{"compound": "tantalum tetratelluride", "space_group": "P4/mcc", "experiment": "TaTe4 (P4cc): volume = 28.89 Å³/atom (diffraction)", "method": "optB88-vdW", "atomic volume [Å³ per atom]": 31.1}
{"compound": "cobalt gallium germanide CoGaGe", "space_group": "F-43m", "method": "r²SCAN", "cell length a [angstrom]": 5.584, "density [g cm⁻³]": 7.679, "mean nearest-neighbour (NN) spacing [angstrom]": 2.418}
{"compound": "Au-Sn compound AuSn₂", "space_group": "R-3m", "system": "+2.25% shear strain between [11-20] and [0001]", "method": "optB88-vdW", "lowest optical phonon frequency at Γ (imaginary shown as negative) [cm-1]": 81.27}
{"compound": "ordered Mg₀.₇₅Zn₀.₂₅Se", "space_group": "P-43m", "method": "PBEsol", "bulk elastic modulus [GPa]": 52}
{"compound": "scandium indium gallium nitride ScIn₂GaN₄", "space_group": "C2/m", "system": "+3% biaxial strain in the (010) plane", "method": "r²SCAN", "cell length a [angstrom]": 10.89, "b [angstrom]": 3.148, "unit cell dimension c [angstrom]": 5.710, "density [g cm⁻³]": 6.888, "mean nearest-neighbour (NN) spacing [angstrom]": 2.222, "shortest Ga nearest-neighbour distance [angstrom]": 2.164}
{"compound": "Rb4Li2BiSb", "space_group": "Amm2", "system": "+3% uniaxial strain along [001]", "method": "r²SCAN", "lowest optical phonon frequency at Γ (imaginary shown as negative) [cm-1]": 43.10}
{"compound": "ordered Ti₀.₂Zr₀.₈", "space_group": "I4/m", "method": "r2SCAN+SOC", "density of states within about 0.2 eV of the Fermi energy [states/eV per atom]": 1.393}
{"compound": "potassium lanthanum tin fluoride KLaSnF₆", "space_group": "P3", "method": "PBEsol", "remark": "without LO-TO splitting", "highest optical phonon frequency at Γ [cm-1]": 389}
{"compound": "ordered In₀.₂₅Ga₀.₇₅N", "space_group": "R3m", "method": "PET-MAD-S 1.6 (machine-learned potential)", "atomic volume [Å³ per atom]": 12.4}
{"compound": "LiSTeY", "space_group": "P3m1", "method": "PBEsol", "remark": "without LO-TO splitting", "highest optical phonon frequency at Γ [cm-1]": 384}
{"compound": "ordered Cd₀.₂Zn₀.₈Te", "space_group": "P3m1", "system": "+1% biaxial strain in the (0001) plane", "method": "bond-order (force field)", "E_strain [meV/atom]": 1.425, "half-trace of the in-plane stress tensor (compression negative) [GPa]": 0.778}
{"compound": "strontium lanthanum gold phosphide SrLaAu₂P₂", "space_group": "P-3m1", "method": "HSE06", "elastic modulus C33 [GPa]": 113.2, "elastic modulus C44 [GPa]": 37.75, "Voigt-Reuss-Hill Poisson ratio ν_VRH": 0.264, "polycrystalline longitudinal sound velocity [km s⁻¹]": 4.158, "isotropic aggregate VS [km s⁻¹]": 2.355, "Debye temperature ΘD from the average sound velocity [K]": 275.2}
{"compound": "beryllium cadmium zinc sulfide BeCd₂Zn₂S₅", "space_group": "Imm2", "method": "r²SCAN", "me* [m_0]": 0.21}
{"compound": "beryllium lead antimonide BePbSb₂", "space_group": "I-42d", "method": "HSEsol", "density of states within about 0.4 eV of the Fermi energy [states/eV per atom]": 0.074}
{"compound": "scandium indium gallium nitride ScInGaN₃", "space_group": "P3m1", "system": "+1.5% uniaxial strain along [0001], other dimensions held", "method": "PBE0", "computed bandgap energy [eV]": 3.37}
{"compound": "La-Y-Ag compound LaY₃Ag₂", "space_group": "P4/mmm", "method": "PBEsol", "cell length a [angstrom]": 3.585, "unit cell dimension c [angstrom]": 12.26, "density [g cm⁻³]": 6.550, "mean nearest-neighbour (NN) spacing [angstrom]": 3.173, "average distance from La to its 12 nearest neighbors [angstrom]": 3.601}
{"compound": "Cu₂HgSSe₃Sn", "space_group": "Cm", "method": "PBEsol", "bulk elastic modulus [GPa]": 65}
{"compound": "yttrium indium sulfide YInS₃", "space_group": "Pnma", "method": "HSE06", "computed minimum direct band gap [eV]": 2.616}
{"compound": "calcium mercury zinc sulfide CaHg₂Zn₂S₅", "space_group": "R3m", "method": "AM05", "me* [m_0]": 0.13}
{"compound": "HgLi₂SeSnTe₃", "space_group": "Cm", "system": "+1.6% uniaxial strain along [010]", "method": "LDA", "E_strain [meV/atom]": 0.897, "uniaxial stress (tension positive) [GPa]": 0.617}
{"compound": "titanium zirconium tungsten nitride TiZrWN₃", "space_group": "P-6", "method": "r²SCAN", "atomic volume [Å³ per atom]": 10.6}
{"compound": "BrClCuLi₄N", "space_group": "Imm2", "system": "+0.5% biaxial strain in the (010) plane", "method": "r²SCAN", "E_strain [meV/atom]": 0.296, "half-trace of the in-plane stress tensor (compression negative) [GPa]": 0.572}
{"compound": "Hf-Nb-Au compound Hf₂NbAu", "space_group": "P4/mmm", "method": "HSE06", "lowest optical phonon frequency at Γ (imaginary shown as negative) [cm-1]": 93.79}
{"compound": "Ir-Rh-Cu compound Ir₂Rh₂Cu", "space_group": "Cm", "method": "HSE06", "computed bandgap energy [eV]": 0.00}
{"compound": "Na3HF2", "space_group": "Immm", "system": "+0.8% uniaxial strain along [001]", "method": "r²SCAN", "remark": "without LO-TO splitting", "highest optical phonon frequency at Γ [cm-1]": 844}
{"compound": "rock-salt zinc sulfide", "experiment": "ZnS (cubic, F-43m): band gap = 3.67 eV (298 K)", "method": "HISS", "computed bandgap energy [eV]": 1.12}
{"compound": "ordered Sn₀.₅Ge₀.₅Se₂", "space_group": "C2/m", "system": "-1.5% biaxial strain in the (100) plane", "method": "BEEF-vdW", "atomic volume [Å³ per atom]": 27.2}
{"compound": "La-Ru-Pd compound La₂RuPd", "space_group": "P4/mmm", "method": "r²SCAN", "product of resistivity and electron mean free path along the c direction [10⁻¹⁶ Ω m²]": 27.27}
{"compound": "lanthanum palladium oxide La₂Pd₂O₅", "space_group": "P4₂/m", "method": "PBEsol", "remark": "without LO-TO splitting", "highest optical phonon frequency at Γ [cm-1]": 556}
{"compound": "cesium rubidium copper antimonide Cs₃Rb₂CuSb₂", "space_group": "R-3m", "method": "SevenNet-0+D3(BJ) (machine-learned potential)", "E_form [eV per atom]": -0.33}
{"compound": "MgGeSe2", "space_group": "P-3m1", "method": "PET-OMAD-S (machine-learned potential)", "Voigt–Reuss–Hill shear modulus [GPa]": 31.64, "E_VRH [GPa]": 80.46, "elastic modulus C11 [GPa]": 92.55, "elastic modulus C12 [GPa]": 37.57, "elastic modulus C13 [GPa]": 39.50, "elastic modulus C33 [GPa]": 111.5}
{"compound": "BBaCdFO₃", "space_group": "P-6", "method": "AFQMC", "cohesive energy [eV per atom]": 5.288}